Computed values

SnGe (#186) by DFT-LDA → DOS within ~0.4 eV of EF 0.070 states/eV per atom
SnZrS₄, sheet by DFT (PBE) (remark: doubtful: it includes the strain energy of another functional's geometry) → enthalpy of formation -0.91 eV per atom
NiRhCuAl (Pmm2), (110) surface, 6.4 Å film by DFT (PBE) (remark: doubtful: it includes the strain energy of another functional's geometry) → E_surf 1.31 J m⁻²
WMo2SnTe8 (Pm), sheet, 1 layer by DFT-LDA → calculated VBM–CBM gap 0.00 eV
GaSb, (10-10) film, thickness: approx. 8 Å by PBE0@PBE → calculated VBM–CBM gap 1.74 eV
Hf2TaTiSi8 (Pm) by r2SCAN meta-GGA (remark: doubtful: it includes the strain energy of another functional's geometry) → ΔE_mix vs. P21/m HfTiSi₄ and P21/m HfTaSi₄ -4.122 meV per atom
vacancy-ordered double perovskite PtCs₂Br₆ (#225) by BLYP → calculated VBM–CBM gap 1.34 eV; vs measured: optical gap 1.88 eV (powder)
NaCrSe2 (R-3m), (11-20) surface, 5.7 Å film by DFT (PBE) → max. atomic spin moment ms 3.172 μB
AlB₃N₄ (#156), (11-20) slab, 6.8 Å thick film by PBE+D3 → calculated VBM–CBM gap 2.25 eV
Al₂InN₃ (#156), (11-20) slab, 6.5 Å thick film by DFT (PBE) → mean NN distance 1.883 angstrom, film thickness measured between the outermost atomic centers 5.444 angstrom, shortest nearest-neighbor distance 1.791 angstrom
CuAu-ordered AlGaAs₂ (#115) by SevenNet-l3i5 (machine-learned potential) → GH 29.52 GPa, E_VRH 76.53 GPa, VRH Poisson's ratio 0.296, longitudinal wave velocity of the polycrystalline aggregate 4.870 km s⁻¹, polycrystalline shear wave velocity 2.620 km s⁻¹, Debye temperature from elastic wave velocities 302.7 K
WMoO6 (P4mm), Nb substituting for W, 1 in 4 by rVV10 → calculated maximum gap around the Fermi energy 0.505 eV, calculated energy of the lowest unoccupied state relative to the highest occupied state 0.000 eV
WMoSSe3 (P3m1) by HSE06@PBE → calculated maximum gap around the Fermi energy 1.304 eV, calculated energy of the lowest unoccupied state relative to the highest occupied state 1.304 eV
Cd (#139), (110) slab, 13.6 Å thick film by r2SCAN meta-GGA → DOS within ~0.2 eV of EF 0.294 states/eV per atom
Al₂YLaO₆ (#155), Va_Y×, 40-atom cell, μi = μi(pure element) by DFT (PBEsol) → defect formation enthalpy ΔHf 12.14 eV
TiZrSr₂O₆ (#87), (100) slab, 11.2 Å thick film by DFT (PBE) → electron affinity (EA) 3.02 eV